Computed values

ordered Cd0.5Zn0.5S [P-4m2] by DFT (PBE) → ρ 4.392 g/cm3, average nearest-neighbor distance ⟨d_NN⟩ 2.420 angstrom, a-axis lattice constant 3.993 angstrom, length of lattice vector c 5.736 angstrom, average S-site bond length (4 nearest neighbors) 2.461 angstrom
cubic perovskite RbMnF3 [Pm-3m] by DFT-LDA → V/N 14.2 A^3/atom
1T-PdSe2 by DFT-LDA → V/N 18.8 A^3/atom; vs measured: PdSe2 (Pbca): volume 21.20 Å³/atom (diffraction)
cristobalite-type BPO4 [I-4] by SevenNet-l3i5+D3(BJ) (machine-learned potential) → V/N 10.6 A^3/atom; vs measured: volume 10.38 Å³/atom (diffraction)
Ga2AlAs3 [P3m1], (0001) biaxial strain, ε = -2.25% by DFT (PBEsol) → V/N 22.0 A^3/atom
LiRhAl2 [Fm-3m] by DFT (PBE) → wavenumber of the lowest-lying optical phonon at the Brillouin zone centre (negative if imaginary) 202.3 cm⁻¹
SnPbO2 [P4mm], ε_biax = -4.5% in the (001) plane, all other strains zero by r2SCAN+rVV10 (remark: without LO-TO splitting) → ω_max(Γ) 546 cm⁻¹
HfZrMn2Si2 [P-62m] by SevenNet-l3i5 (machine-learned potential) → V/N 15.3 A^3/atom
AuCu3-type YSn3 [Pm-3m], -1.2% uniaxial strain along [111] by DFT (PBEsol) (remark: without LO-TO splitting) → ω_max(Γ) 157 cm⁻¹
PtPdSi2 [Pmn2_1], +1% [100] uniaxial strain by DFT (PBEsol) → density of electronic states g(E) within roughly 0.2 eV on either side of the Fermi level 0.244 states/eV per atom, strain energy per atom 0.482 meV atom⁻¹, σ_uniaxial (tensile > 0) 1.278 GPa
YP [Fm-3m] by SevenNet-l3i5 (machine-learned potential) → B_0 94 GPa
monoclinic WO3 [P21/c], +2% biaxial strain in the (001) plane, other dimensions held by DFT (PBEsol) (remark: doubtful) → electron band mass 0.37 m_0; vs measured: unstrained WO3 (P21/c): electron mass 0.9 m_e (298 K, approximate value)
CrHfN2 [P4/mmm] by DFT (PBE) (remark: doubtful) → average nearest-neighbor distance ⟨d_NN⟩ 2.185 angstrom
Y3Ni13B2 [P6/mmm] by DFT (PBEsol) → density of electronic states g(E) within roughly 0.4 eV on either side of the Fermi level 0.777 states/eV per atom, electron spin polarization in an energy window around E_F -11.37 %, highest spin magnetic moment among all atomic sites 0.191 μ_B
GeSi3 [P-4m2], -3% biaxial strain in the (100) plane by MACE-MPA-0 (machine-learned potential) → strain energy per atom 21.15 meV atom⁻¹, average in-plane normal stress (+ tensile, − compressive) -5.480 GPa
WCrO6 [P4/mmm], (001) biaxial strain, ε = -2% by r2SCAN meta-GGA → magnetic moment 0.02 Bohr magnetons per atom
half-Heusler TaFeSb [F-43m], -1.5% uniaxial strain along [110] by GLLB-SC (remark: doubtful) → electron band mass 0.37 m_0
ordered Hf0.5Zr0.5O2 [Pc], +2.4% [010] uniaxial strain by DFT (PBEsol) → a-axis lattice constant 4.994 angstrom, length of lattice vector b 5.363 angstrom, length of lattice vector c 5.030 angstrom, ρ 8.226 g/cm3, average nearest-neighbor distance ⟨d_NN⟩ 2.062 angstrom, minimum first-shell distance around Hf 2.038 angstrom
HfTi2N3 [C2/m], ε_biax = +3% in the (001) plane, all other strains zero by DFT (PBEsol) → average nearest-neighbor distance ⟨d_NN⟩ 2.147 angstrom, minimum first-shell distance around Ti 2.080 angstrom, maximum first-shell bond length around titanium 2.341 angstrom
h-BN [P63/mmc], at 0.5 GPa by GW (G₀W₀@PBE) → theoretical E_g (direct) 4.873 eV; vs measured: BN (hexagonal (layered), P63/mmc): smallest direct gap 6.42 eV (film, 300 K, photocurrent excitation spectroscopy)
Mg2SnSiN4 [I-4], (001) biaxial strain, ε = +1% by PET-OMAD-S (machine-learned potential) → strain energy per atom 0.831 meV atom⁻¹, average in-plane normal stress (+ tensile, − compressive) 1.101 GPa
LaIrP [I4_1md], ε_biax = -2.25% in the (110) plane, all other strains zero by r2SCAN meta-GGA → wavenumber of the lowest-lying optical phonon at the Brillouin zone centre (negative if imaginary) 85.03 cm⁻¹
thortveitite-type Mg2As2O7, +2% [100] uniaxial strain by DFT (PBE) → maximum first-shell bond length around arsenic 1.747 angstrom, mean transverse strain ε_trans -0.518 %
zinc-blende GaN [F-43m] by LAK → energy relative to wurtzite 9.72 meV atom⁻¹